Computed values

DFT (PBE) predicts that cubic La-Mn-Pd compound La6Mn4Pd13 in #229 has a volume of 20.6 Å³ per atom.

r2SCAN meta-GGA predicts that cubic Au-Ag-Cd compound AuAg2Cd in #225 (remark: without LO-TO splitting) has a top optical phonon of 139 cm⁻¹.

DFT (PBEsol) gives tetragonal Na-Ga compound NaGa4 in #139 (-0.5% uniaxial strain along [001]) a mean transverse strain of 0.119 %.

r²SCAN+D3(BJ) predicts that In3GaTe2Se2 in P3m1 (-2% uniaxial strain along [1-100]) has a calculated smallest direct gap of 0.790 eV.

rigid-ion Morse (force field) predicts that orthorhombic Ba4Ti3O10 (barium titanium oxide) in #64 (remark: doubtful) has a volume of 13.9 Å³ per atom.

Measurements on CoPt (L1_0, P4/mmm) at ambient pressure find a saturation moment per atom of 0.95 μB (sample only partially ordered, neutron diffraction). DFT-LDA predicts that Bh CoPt (at 6 GPa) has a net moment of 1.07 μB per atom.

SevenNet-0 (machine-learned potential) predicts that Mg4SnSiO8 in F-43m has a lowest optical phonon at the zone centre (negative if imaginary) of 152.0 cm⁻¹.

DFT (PBEsol) predicts that SnGeO4 in Cmmm has a shear modulus (Hill average) of 106.9 GPa, a Young's modulus (Hill average) of 275.4 GPa, a Poisson's ratio (Hill average) of 0.288, a longitudinal speed of sound in a polycrystal of 7.402 km/s and a transverse speed of sound in a polycrystal of 4.037 km/s.

Experiment gives SrZrO3 (Pnma) a volume of 13.79 Å³/atom (diffraction). DFT (PBE) gives orthorhombic SrZrO3 (strontium zirconium oxide) in #62 a volume of 14.2 Å³ per atom.

DFT (PBEsol) gives rhombohedral Ti2O3 (titanium oxide) in #167 (on the lattice of In2O3) (remark: doubtful) a density of states within about 0.2 eV of the Fermi level of 0.171 states/eV per atom.

PBE+U gives tetragonal Ca4Cr3O10 (calcium chromium oxide) in #139 a lattice constant a of 3.855 Å and a lattice constant c of 26.46 Å.

DFT (PBEsol) predicts that MnFe2Ni9 in Cmmm (at 6 GPa) has a density of states within about 0.4 eV of the Fermi level of 0.829 states/eV per atom, a spin polarisation near the Fermi level of -30.75 % and a largest spin moment on one atom of 3.169 μB.

DFT (PBEsol) gives orthorhombic CdMg3S2Se2 in #35 (+0.75% biaxial strain in the (001) plane) a volume of 24.9 Å³ per atom.

Experiment gives Lu (P63/mmc) a volume of 29.50 Å³/atom (diffraction). DFT (PBEsol) predicts that Lu in P63/mmc has a volume of 27.5 Å³ per atom.

PW91 gives tetragonal BaTiO3 in P4mm a lowest optical phonon at the zone centre (negative if imaginary) of -135.0 cm⁻¹.

PW91+SOC predicts that cubic TiN (titanium nitride) in #225 (on the lattice of ZrN) has a density of states within about 0.2 eV of the Fermi level of 0.605 states/eV per atom and a mean Fermi velocity of 5.287 10⁵ m/s.

As measured, Sb2Se3 (orthorhombic, Pnma) at ambient pressure has a density of 5.81 g/cm³. PBE+D3(BJ) predicts that Sb2Se3 in C2/m (at 2 GPa) has a lattice constant a of 14.18 Å, a lattice constant b of 3.929 Å, a lattice constant c of 8.851 Å, a density of 6.486 g/cm³, a mean distance to the nearest neighbour of 2.672 Å and a mean distance from the Se site to its first shell of neighbours of 2.837 Å.

DFT (PBEsol) predicts that TiGe2TaO6 in Fm-3m (at 16 GPa) has a lattice constant a of 7.655 Å, a density of 6.960 g/cm³, a mean distance to the nearest neighbour of 2.059 Å, a shortest distance from Ta to its first shell of neighbours of 1.935 Å, a longest distance from Ta to its first shell of neighbours of 1.935 Å and a change in volume of -6.640 %.

DFT (PBEsol) predicts that orthorhombic Co2Ni3Si10 (cobalt nickel silicide) in #71 (+1.5% uniaxial strain along [100]) has a volume of 12.8 Å³ per atom.

PET-OMat-S (machine-learned potential) gives tetragonal Mg2Mn2N (magnesium manganese nitride) in #123 a shear modulus (Hill average) of 46.88 GPa, a Young's modulus (Hill average) of 113.0 GPa, a Poisson's ratio (Hill average) of 0.205, a longitudinal speed of sound in a polycrystal of 5.592 km/s, a transverse speed of sound in a polycrystal of 3.406 km/s and an elastic Debye temperature of 462.8 K.

When GaP (F-43m) is measured, the volume is 20.24 Å³/atom (diffraction). rSCAN predicts that GaP in R-3m has a volume of 20.6 Å³ per atom.

PET-OMAD-S (machine-learned potential) predicts that Al3AsSb2 in P3m1 (remark: without LO-TO splitting) has a top optical phonon of 345 cm⁻¹.

In experiments on unstrained Ti3Al (P63/mmc), the band gap is 0 eV (metallic, no gap). HSEsol gives Ti3Al in P63/mmc (+2.4% shear strain between [0001] and [1-100]) a calculated band gap of 0.00 eV.

PET-OMat-S (machine-learned potential) gives SnSi9 in I-4 a bulk modulus of 80 GPa.

HSE06@PBE gives a sheet of MgPbO2 (magnesium lead oxide) a calculated band gap of 3.14 eV.

SevenNet-0 (machine-learned potential) gives tetragonal YScN2 (yttrium scandium nitride) in #123 a bulk modulus of 187 GPa.

DFT (PBEsol) gives cubic BaSnO3 in #221 (started as R3m) an energy relative to the Pm-3m structure of -0.01 meV/atom.

DFT (PBEsol) gives Sn2Ge5Si in I-42m a lattice constant a of 5.851 Å, a lattice constant c of 11.78 Å, a density of 5.178 g/cm³, a mean distance to the nearest neighbour of 2.491 Å, a shortest distance from Si to its first shell of neighbours of 2.441 Å and a longest distance from Si to its first shell of neighbours of 2.441 Å.

AM05 gives CdHgTe2 in Pmc21 (+3.6% uniaxial strain along [100]) an energy relative to the unstrained cell of 5.134 meV/atom and a uniaxial stress, positive in tension of 1.292 GPa.

DFT (PBE) gives GeSi5C6 in P31m (remark: without LO-TO splitting) a top optical phonon of 826 cm⁻¹.

HSEsol gives tetragonal Ba2ZrTiO6 (barium zirconium titanium oxide) in #123 a calculated smallest direct gap of 3.441 eV.

PET-OMAD-S (machine-learned potential) predicts that hexagonal Sc-Ti-W compound ScTi6W in #187 has a volume of 17.0 Å³ per atom.